- FePdAgIn (F-43m, #216): GGA-PBEsol D(E_F) 0.675 states/eV per atom, mean Fermi speed 4.067 10⁵ m/s, degree of spin polarisation around E_F -51.67 %, C11 137.6 GPa, C12 140.4 GPa, C44 68.88 GPa
- ZnSnO3 (zinc metastannate) (P2/c, #13), -2% biaxial strain in the (001) plane: GGA-PBE longest center-to-vertex distance in the Zn coordination polyhedron 2.392 Å, strain perpendicular to the (001) plane 1.457 %
- AuAg2In2 (Aea2, #41), at 2 GPa: r²SCAN longest center-to-vertex distance in the Ag coordination polyhedron 3.157 Å, volume strain ε_V -2.618 %
- PtWSe2Te2 (Pm, #6): vdW-DF-cx atomic volume 23.7 Å^3/atom
- Cu2GaAlO4 (P-3m1), +1.2% biaxial strain in the (10-10) plane: LDA+U atomic volume 10.3 Å^3/atom
- In5GaSb6 (C2/m), +1.2% shear strain between [010] and [001]: r²SCAN mean nearest-neighbour (NN) spacing 2.962 Å, minimum distance from In to its nearest neighbors 2.993 Å, longest center-to-vertex distance in the In coordination polyhedron 3.098 Å
- InGaN2 (P3m1), -3% uniaxial strain along [11-20]: SevenNet-l3i5 (machine-learned potential) atomic volume 13.7 Å^3/atom
- Ba3PbNb2O9 (P6_3/mmc, #194): HSE06@PBE calculated smallest direct gap 4.090 eV
- LaPrCl6 (P-6, #174): GGA-PBEsol length of lattice vector a 7.405 Å, c lattice constant 4.251 Å, ρ 4.051 g cm⁻³, mean nearest-neighbour (NN) spacing 2.887 Å, minimum distance from Pr to its nearest neighbors 2.872 Å, longest center-to-vertex distance in the Pr coordination polyhedron 2.909 Å
- macedonite (lead titanate): GGA-PBEsol atomic volume 12.6 Å^3/atom [expt.: volume 12.67 Å³/atom (158 K, diffraction)]
- Y6Cr2PtAu9 (R-3, #148): GGA-PBE maximum spin magnetic moment on a single atom 3.560 Bohr magnetons
- ordered Cd0.5Zn0.5PtF6 (P-1, #2), -4.5% biaxial strain in the (001) plane, other dimensions held: HSE06@PBE calculated smallest direct gap 4.261 eV
- Ti2WCN2 (P3m1, #156): GGA-PBE (remark: doubtful: it includes the strain energy of another functional's geometry) ΔE_f -1.01 eV/atom
- ordered Ba0.5Sr0.5ZrO3 (Amm2, #38): GGA-PBEsol atomic volume 14.4 Å^3/atom
- ordered AlP0.2As0.8 (I-4m2, #119): LAK atomic volume 23.0 Å^3/atom
- ordered Cd0.5Zn0.5Te (P3m1, #156), -0.75% biaxial strain in the (0001) plane: bond-order (force field) strain energy per atom 0.477 meV per atom, direction-averaged in-plane stress σ_ip (positive for tension) -0.448 GPa
- Sr2BiTaO6 (P4/mmm, #123): SevenNet-0 (machine-learned potential) atomic volume 15.6 Å^3/atom
- ordered Mg0.5Zn0.5Se (R-3m, #166): GGA-PBE m_e* 0.21 m0
- TaAg3 (Pm-3m, #221): LDA density of electronic states g(E) within roughly 0.2 eV on either side of the Fermi level 1.762 states/eV per atom, mean Fermi speed 2.219 10⁵ m/s
- Tl2Y2S3O (Pm, #6): r²SCAN ρ 5.880 g cm⁻³, mean nearest-neighbour (NN) spacing 2.622 Å, length of lattice vector a 6.705 Å, b 3.850 Å, c lattice constant 7.988 Å, conventional unit-cell parameter β 106.9 °
- cubic gallium arsenide, -1.5% biaxial strain in the (110) plane: GFN1-xTB (tight binding) (remark: without LO-TO splitting) highest optical phonon frequency at Γ 226 1/cm [expt.: unstrained GaAs (F-43m): highest zone-centre phonon 269 cm⁻¹ (far-infrared ellipsometry)]
- HfWO2 (P-6, #174): GGA-PBE ΔE_f -1.40 eV/atom
- ZrTiVSi3 (Amm2), +2.25% shear strain between [001] and [010]: GGA-PBE density of electronic states g(E) within roughly 0.2 eV on either side of the Fermi level 0.477 states/eV per atom
- Sr2BiNbO6 (P4/mmm): r2SCAN+rVV10 (remark: doubtful: it includes the strain energy of another functional's geometry) ΔE_f -2.55 eV/atom
- CuTlAsCl (P3m1, #156), at 2 GPa: rev-vdW-DF2 atomic volume 25.2 Å^3/atom
- InGa5N6 (Cm, #8): MACE-MPA-0 (machine-learned potential) ΔE_f -0.42 eV/atom
- TaMo2ReS8 (P2/m): r2SCAN+D3(BJ) density of electronic states g(E) within roughly 0.4 eV on either side of the Fermi level 0.561 states/eV per atom
- ordered In0.5Ga0.5As0.5Sb0.5 (R3m, #160), +0.5% biaxial strain in the (0001) plane: GGA-PBE atomic volume 30.0 Å^3/atom
- CoAgNi (P3m1, #156), -2.25% uniaxial strain along [0001]: EAM (force field) atomic volume 13.3 Å^3/atom
- HfSiO4 (hafnium silicate) (C2/m, #12): SevenNet-0 (machine-learned potential) ΔE_f -3.05 eV/atom [expt.: HfSiO4 (hafnon (zircon structure), I41/amd): formation enthalpy -2050.6 kJ/mol, or -3.5422 eV/atom (298 K, drop solution calorimetry)]
- B2 cobalt aluminide (Pm-3m, #221): GGA-PBEsol density of electronic states g(E) within roughly 0.2 eV on either side of the Fermi level 0.408 states/eV per atom, Hill-averaged shear modulus G_H 117.2 GPa, VRH-averaged elastic modulus E 292.7 GPa, C11 299.8 GPa, C12 141.8 GPa, C44 152.6 GPa [expt.: Young's modulus 294 GPa (B2)]
- Ta3Nb2C5 (R-3m): GGA-PBEsol atomic volume 11.0 Å^3/atom